Calculated properties

* Rb$_2$Tl$_3$NpO$_6$ (space group C2/m): r²SCAN calculated direct band gap 0.94 eV, calculated SOC-corrected band gap 0.82 eV
* MgFe$_2$I$_8$ (space group C2/m): HSE06 calculated direct band gap 2.13 eV, calculated SOC-corrected band gap 1.99 eV
* C$_6$H$_4$Cl$_4$GaNSTe (space group P-1): HSE06 calculated direct band gap 1.79 eV, calculated SOC-corrected band gap 1.57 eV, calculated lowest direct energy gap with spin–orbit effects 1.78 eV
* C$_7$H$_8$N$_2$O$_4$S (space group P-1): HSE06 calculated direct band gap 3.19 eV, calculated SOC-corrected band gap 3.13 eV
* Li$_4$CoCrO$_6$ (space group C2): r2SCAN+U calculated direct band gap 0.71 eV
* Rb$_2$CoO$_3$ (space group Cmce): HSE06 calculated direct band gap 3.11 eV
* SmBi2O4Br (space group P4/mmm): HSE06 (remark: 4f levels left out) calculated direct band gap 2.82 eV, calculated SOC-corrected band gap 2.02 eV, calculated lowest direct energy gap with spin–orbit effects 2.67 eV
* AgCrSe2 (space group R3m): GW (G0W0@r2SCAN) calculated direct band gap 1.79 eV, calculated SOC-corrected band gap 1.27 eV, Z$_{VBM}$ 0.76, renormalisation factor Z at the conduction-band minimum 0.70; vs experiment: band gap = 0.5 eV (ordered layered phase, single crystal, optical conductivity from reflectivity); AgCrSe2 (R3m): smallest direct gap = 0.84 eV (film, 100 nm, optical absorption edge)